Benchmark for LaV2O6(IO3) (Pbcm)

### Volume
| source | value | notes |
|---|---|---|
| DFT (r2SCAN) | 14.56 Å³/atom | calculated |
| experiment | 14.53 Å³/atom | 293 K, diffraction |